* HfNF (F-43m), (110) surface, 9.1 Å film: AM05 VBM depth below vacuum 4.82 eV
* MnP-type IrSi (001) surface, film 12.6 angstroms in thickness: DFT-PBE density of states N(E) averaged over approximately E_F ± 0.2 eV 0.478 states/eV per atom
* orthorhombic Cu1 Ni2 Sn1 (Ama2): DFT-PBE density of states N(E) averaged over approximately E_F ± 0.2 eV 0.587 states/eV per atom
* orthorhombic ordered Sn₀.₅Si₀.₅O₂ (Cmmm), Sb dopant on a Sn site (Sb_{Sn}), 1-in-4 replacement: DFT (LDA) (remark: doubtful) ΔE_sub 2.40 eV
* spinel Co₃S₄, Al dopant on a Co site (Al_{Co}) (4-fold site), 8.33% Al doping: DFT-PBEsol density of states N(E) averaged over approximately E_F ± 0.4 eV 0.588 states/eV per atom
* rock-salt PbSe (Fm-3m), neutral Pb vacancy, 32-atom cell: revPBE net spin magnetic moment per cell 0.017 μ_B, maximum spin magnetic moment on a single atom 0.001 μ_B
* trigonal Hf1 Ti2 (P-3m1), neutral antisite Ti on the Hf sublattice (Ti_{Hf}), supercell of 24 atoms, under titanium-rich conditions: DFT-PBEsol formation energy 0.06 eV
* rhombohedral ordered In₀.₅Ga₀.₅Se (R3m), Hg dopant on a Ga site (Hg_{Ga}), 1-in-7 replacement: optB88-vdW (remark: doubtful: it includes the strain energy of another functional's geometry) ΔE_sub 0.75 eV
* hcp Pd (0001) surface (P6₃/mmc), film 6.8 angstroms in thickness: DFT-PBE specific surface energy 1.25 J/m^2; vs observed: Pd (fcc, Fm-3m): mean surface energy 2.1 J/m²
* delta-WN (11-20) surface, film 11.4 angstroms in thickness: PET-OMAD-S (machine-learned potential) specific surface energy 1.86 J/m^2
* monoclinic Pb6 S2 Se1 Te3 (Cm): DFT-PBEsol (remark: doubtful) m_h* (harmonic average over directions) 0.157 mₑ
* SnSiGe2 (Pm), As substituting for Ge (site 2 of 6), 16.7% As: DFT-PBE unit cell dimension a 7.320 angstrom, cell parameter along the b axis 4.237 angstrom, length of lattice vector c 10.09 angstrom, average distance from the dopant site to its 4 nearest neighbors 2.581 angstrom, atomic volume change ΔΩ/Ω_0 1.099 %
* rhombohedral Ga1 In1 O6 Y2 (R3): DFT-PBEsol calculated E_gap 2.80 eV
* trigonal Cl1 N1 Ti2 (P-3m1): DFT-PBE (remark: doubtful: it includes the strain energy of another functional's geometry) formation energy from the elements -1.23 eV atom⁻¹
* tetragonal As2 Cd1 (I4₁22), neutral Cd self-interstitial (Cdᵢ), supercell of 24 atoms, under arsenic-rich conditions: SevenNet-l3i5 (machine-learned potential) formation energy 0.61 eV
* HfSn3S8 (Cm), neutral Sn interstitial, 24-atom cell, from the pure elements: DFT (r2SCAN) (remark: doubtful: it includes the strain energy of another functional's geometry) formation energy 0.65 eV
* monoclinic Mg5 S6 Zn1 (C2/m), neutral antisite Mg on the S sublattice (Mg_{S}) (next to 6 Mg), 24-atom host supercell: hybrid DFT (HSE06) calculated energy of the lowest unoccupied state relative to the highest occupied state 0.000 eV, maximum spin magnetic moment on a single atom 0.001 μ_B
* rhombohedral As4 Ga1 In4 Sb1 (11-20) surface (R3m), film 4.3 angstroms in thickness: DFT-PBEsol VBM depth below vacuum 5.05 eV
* PtPdSi (C2/m), Au substituting for Pd, 1 in 8: LAK (remark: doubtful: it includes the strain energy of another functional's geometry) ΔE_sub 1.27 eV
* tetragonal Ag3 In1 (100) surface (I4/mmm), film 4.2 angstroms in thickness: optB88-vdW specific surface energy 0.95 J/m^2
* wurtzite InN (11-20) surface (P6₃mc), film 5.4 angstroms in thickness: MACE-MPA-0+D3(BJ) (machine-learned potential) specific surface energy 1.68 J/m^2
* hexagonal B1 N1 (P-6m2), Si dopant on a N site (Si_{N}) (site 1 of 2), 1-in-24 replacement: DFT (LDA) (remark: doubtful: it includes the strain energy of another functional's geometry) ΔE_sub 8.87 eV
* tetragonal ordered Al₀.₅Ga₀.₅P (P-4m2), neutral H at an interstitial site (Hᵢ), 32-atom host supercell: DFT-PBE (remark: doubtful: the moment doesn't fit the electron count, so bands are partly filled on this k-mesh) net spin magnetic moment per cell 0.852 μ_B, maximum spin magnetic moment on a single atom 0.128 μ_B
* 4H-GaSe, ultrathin sheet, 3 layers thick: GLLB-SC m_e* 0.15 mₑ
* monoclinic Ge3 N8 Zr3 (C2): GLLB-SC m_e* 0.63 mₑ
* trigonal Be2 Nb1 Si2 Y1 (P-3m1): PET-OMat-S (machine-learned potential) V/N 15.0 Å³ per atom
* rhombohedral Al2 Ga1 In1 O6 (R3), neutral Al vacancy (V_{Al}) (site 2 of 2), 40-atom supercell, referenced to the pure elements: PET-OMat-S+D3(BJ) (machine-learned potential) formation energy 11.56 eV
* stannite Cu₂HgGeS₄, biaxially strained by +1.5% in the (001) plane: DFT-PBEsol unit cell dimension a 5.539 angstrom, length of lattice vector c 10.25 angstrom; vs observed: unstrained Cu2HgGeS4 (I-42m): a = 5.48, c = 10.532 Å (powder X-ray diffraction)
* trigonal C3 Hf1 Nb1 Ta1 (P3m1), neutral C self-interstitial (Cᵢ), 24-atom host supercell: DFT-PBE displacement d_max of the most displaced host atom 0.333 angstrom
* orthorhombic ordered AlP₀.₅As₀.₅ (Pmn2₁), neutral Al vacancy (V_{Al}) (next to 3 As and 1 P), 32-atom host supercell: DFT-PBEsol avg. 1NN radial relaxation around the defect (+ outward, − inward) -0.178 angstrom, displacement d_max of the most displaced host atom 0.215 angstrom
* Fe3Co2Pd (Cmmm): MACE-MPA-0 (machine-learned potential) (remark: doubtful: it relaxed to a cell whose proportions differ from the given one's by over 8%) modulus of rigidity (Hill average) 72.58 GPa, Hill-averaged Young's modulus 193.4 GPa, Poisson's ratio (Voigt–Reuss–Hill average) 0.333, isotropic aggregate V_P 5.775 km s⁻¹, polycrystalline shear wave velocity 2.893 km s⁻¹, elastic-constant Debye temperature T_D 416.2 K
* Li2Pd4ZnSn (R-3m): DFT (LDA) density of states N(E) averaged over approximately E_F ± 0.4 eV 0.370 states/eV per atom